When Si4 Ta1 Ti1 (space group Amm2, #38) (+1% [010] uniaxial strain) is calculated with DFT-PBEsol, the cell length a is 3.563 Å, the b-axis length is 3.563 Å, the c-axis lattice parameter is 13.53 Å, the D<sub>calc</sub> is 6.599 g/cm³, the average nearest-neighbor distance is 2.508 Å and the d<sub>min</sub>(Ta–first shell) is 2.614 Å.
When B2 Fe1 Ni1 (space group Pmn2<sub>1</sub>, #31) is calculated with DFT (LDA) (remark: doubtful), the DOS near E<sub>F</sub> (about ±0.2 eV) is 0.403 states/eV per atom.
When C1 Co6 Se1 Zn2 (space group P4/mmm, #123) is calculated with DFT-PBEsol, the net spin moment is 0.4 μB/atom.
We ran DFT-HSE06 on a two-dimensional structure of B2 N1 P1 (uniaxial ε = -1.6% along the shortest lattice translation) and found that its calculated minimum direct band gap is 2.538 eV.
When Na2 Nb1 O6 Ta1 (space group P4/mmm, #123) is calculated with DFT-PBE (remark: doubtful), the hole conductivity effective mass (directional harmonic mean) is 1.705 mₑ.
We ran DFT-PBEsol on cubic double perovskite MgSr<sub>2</sub>TeO<sub>6</sub> (space group Fm-3m, #225) and found that its ΔH<sub>f</sub> is -2.4 eV/atom.
We ran DFT-PBE on Al1 Ga1 In2 O6 (space group Cm, #8) and found that its atomic volume is 12 A^3/atom.
We ran r2SCANh on Ca2 O6 Ti1 Zr1 (space group P4/mmm, #123) and found that its calculated minimum direct band gap is 3.770 eV.
When Co6 Ta1 W1 (space group P4/mmm, #123) is calculated with PET-OMat-S (machine-learned potential), the atomic volume is 12 A^3/atom.
When FeSi-type PtAl (external pressure of 12 GPa) is calculated with DFT-r2SCAN, the cell length a is 4.794 Å, the D<sub>calc</sub> is 13.39 g/cm³, the average nearest-neighbor distance is 2.562 Å, the d<sub>min</sub>(Pt–first shell) is 2.562 Å, the maximum distance from Pt to its first-shell neighbors is 2.576 Å and the relative volume variation is -5.045 %. In experiments on PtAl (P213) at ambient pressure, the density is 12.8 g/cm³ (X-ray). In experiments on PtAl (cubic chiral B20 (FeSi type), P213) at ambient pressure, a = 4.864 Å (300 K, powder XRD).
When a sheet of AuBr is calculated with revPBE+D3(BJ), the hole conductivity effective mass (directional harmonic mean) is 0.406 mₑ and the mean in-plane stiffness (2D Young's modulus) is 12.91 N/m.
We ran DFT-PBE on Ge1 O4 Sn1 (space group Pmn2<sub>1</sub>, #31) (-1.6% (001) biaxial strain) and found that its maximum distance from Sn to its first-shell neighbors is 2.107 Å and its relative change in the (001) interplanar spacing is 1.935 %.
When BiSc3O6 (space group R3) is calculated with BLYP, the CBM effective mass is 1.41 mₑ.
We ran rSCAN on Ge1 O8 Si1 Sn2 (space group Pmmm, #47) and found that its hole conductivity effective mass (directional harmonic mean) is 1.597 mₑ.
We ran RPBE on Co3PdB2 (space group Fmm2) (spins ferromagnetic) and found that its DOS near E<sub>F</sub> (about ±0.4 eV) is 1.033 states/eV per atom, its spin polarization near the Fermi level is -53.39 % and its highest spin moment of any atom is 1.015 Bohr magnetons.
We ran DFT-PBE on Ga1 La2 O6 Ti1 (space group P4/mmm, #123) and found that its N(E<sub>F</sub>) is 0.313 states/eV per atom and its highest spin moment of any atom is 0.450 Bohr magnetons.
We ran DFT-PBEsol on Cr1 O5 P1 (space group P4/n, #85) and found that its CBM effective mass is 2.69 mₑ.
We ran DFT-PBEsol on Cs2PbO3 (space group Cmc21) (at 2 GPa) and found that its CBM effective mass is 0.45 mₑ.
When KLiNb2Se4 (space group P-3m1) is calculated with DFT-PBEsol, the CBM effective mass is 0.78 mₑ.
We ran DFT-r2SCAN on Al1 In2 N6 Sc3 (space group P31m, #157) (at the lattice parameters of Ga<sub>3</sub>AlIn<sub>2</sub>N<sub>6</sub>) (remark: without LO-TO splitting) and found that its highest phonon wavenumber at q = 0 (without LO–TO splitting) is 761 cm^-1.
When Ge3 Si11 (space group Imm2, #44) is calculated with GFN1-xTB (tight binding), the atomic volume is 22 A^3/atom.
When Ti2NbMoS8 (space group C2/m) is calculated with GFN1-xTB (tight binding), the incompressibility is 28 GPa.
We ran DFT (LDA) on Re1 S8 Ta1 W2 (space group P-6m2, #187) and found that its ΔH<sub>f</sub> is -0.9 eV/atom.
When Ga4 Ge1 Te7 (space group P-3m1, #164) (under uniaxial strain of -3% in the [1-100] direction, other dimensions fixed) is calculated with rev-vdW-DF2, the σ<sub>uniaxial</sub> (tensile > 0) is -2.513 GPa.